DFT results

Zn3PrBi2 [P-3m1] (+3.6% biaxial strain in the (0001) plane) was studied in DFT (PBEsol), where its cell volume per atom equals 23 Å³/atom.

Within MACE-MPA-0 (machine-learned potential), Nb8Fe [I4/mmm] is found to have a cell volume per atom of 17 Å³/atom.

CuGe$_2$P$_3$ [Cc] (under 1 GPa pressure) was studied in DFT (PBEsol), where its cell volume per atom equals 19 Å³/atom.

Ba$_2$CoPtN [P4/mmm] (under 2 GPa pressure) was studied in DFT (PBEsol), where its cell volume per atom equals 21 Å³/atom.

Within DFT (r2SCAN), PtHg5 [P-62m] (remark: doubtful: it relaxed to a cell whose proportions differ from the given one's by over 8%) is found to have a cell volume per atom of 22 Å³/atom.

Ca6Mg2CN [P4/mmm] was studied in hybrid DFT (HSE06), where its cell volume per atom equals 26 Å³/atom.

NaBrF2 [R-3m] (at 15 GPa) was studied in PBEsol+D3, where its cell volume per atom equals 14 Å³/atom.

Within DFT (r2SCAN), Sc2YAlN4 [Cm] is found to have a cell volume per atom of 12 Å³/atom.

NaCu$_2$LaP$_2$ [P-3m1] was studied in PET-OMAD-S (machine-learned potential), where its cell volume per atom equals 19 Å³/atom.

BeMg$_2$SeTe$_2$ [Imm2] was studied in DFT (r2SCAN), where its cell volume per atom equals 27 Å³/atom.

LaCoZn [P-62m] was studied in DFT (PBEsol), where its cell volume per atom equals 18 Å³/atom.

Cr$_3$Pt$_4$ [I4/mmm] was studied in DFT (r2SCAN), where its cell volume per atom equals 14 Å³/atom.

Within DFT (PBEsol), Sc$_2$Ru$_3$Co [R-3m] (+1% axial strain in the [0001] direction) is found to have a cell volume per atom of 15 Å³/atom.

MgCdHg$_2$Se$_4$ [P3m1] was studied in DFT (r2SCAN), where its cell volume per atom equals 29 Å³/atom.

Ba$_2$CoZnO$_2$S$_2$ [P3m1] ((0001)-plane biaxial strain: +2.4%) was studied in MACE-MPA-0 (machine-learned potential), where its cell volume per atom equals 23 Å³/atom.

Within MS1, Mg2MoInO6 [R3] (+2% biaxial strain in the (0001) plane) is found to have a cell volume per atom of 11 Å³/atom.

TiNiCu [Cmcm] was studied in DFT (PBEsol), where its cell volume per atom equals 12 Å³/atom.

Within DFT (PBEsol), AuZnInSe$_3$ [P1] is found to have a cell volume per atom of 25 Å³/atom.

Within DFT (PBEsol), V3NbAl2N2 [P3m1] (+3% biaxial strain in the (11-20) plane) is found to have a cell volume per atom of 13 Å³/atom.

PtIrGeSi [Pm] ((010)-plane biaxial strain: -0.75%) was studied in PET-OMAD-S (machine-learned potential), where its cell volume per atom equals 15 Å³/atom.

Sc$_6$ZnS$_2$ [P-62m] (P-62m-type order, 67% pairs of dissimilar atoms) was studied in DFT (r2SCAN), where its cell volume per atom equals 19 Å³/atom.

C6H4BrNO2 [P1] (at 2 GPa) was studied in r2SCAN+D3(BJ), where its cell volume per atom equals 10 Å³/atom.

Within hybrid DFT (HSE06), CoSnO3 [R-3] (-2% uniaxial strain along [0001]) is found to have a cell volume per atom of 11 Å³/atom.

1T-NbS2 [P-3m1] (at 2 GPa) was studied in DFT (LDA), where its cell volume per atom equals 17 Å³/atom.

Within DFT (r2SCAN), Mg$_2$Hg$_2$S$_3$Se [Cmm2] is found to have a cell volume per atom of 25 Å³/atom.

Within DFT (r2SCAN), Sr2FeNbO6 [C2/m] (+1.2% uniaxial strain along [010]) (remark: not the ground state) is found to have a cell volume per atom of 13 Å³/atom.

CsSiS3 [P-1] was studied in DFT (PBEsol), where its cell volume per atom equals 27 Å³/atom.

Within HSE06+D3, C$_6$H$_4$INO$_2$ [P-1] (under 1.5 GPa pressure) is found to have a cell volume per atom of 11 Å³/atom.

CsKIn2F6 [R3] (+1.6% biaxial strain in the (10-10) plane) was studied in DFT (PBEsol), where its cell volume per atom equals 20 Å³/atom.

TaPt3 [Pm-3m] (+1% biaxial strain in the (110) plane) was studied in WC, where its cell volume per atom equals 16 Å³/atom. In the lab, unstrained TaPt3 (Pmmn) shows a volume of 15.39 Å³/atom (diffraction).

Within DFT (r2SCAN), Zn$_3$MgS$_4$ [Cmmm] is found to have a cell volume per atom of 17 Å³/atom.

Within HSE06+D3, C$_3$ClN [P2$_1$/m] (under 3 GPa pressure) is found to have a cell volume per atom of 15 Å³/atom.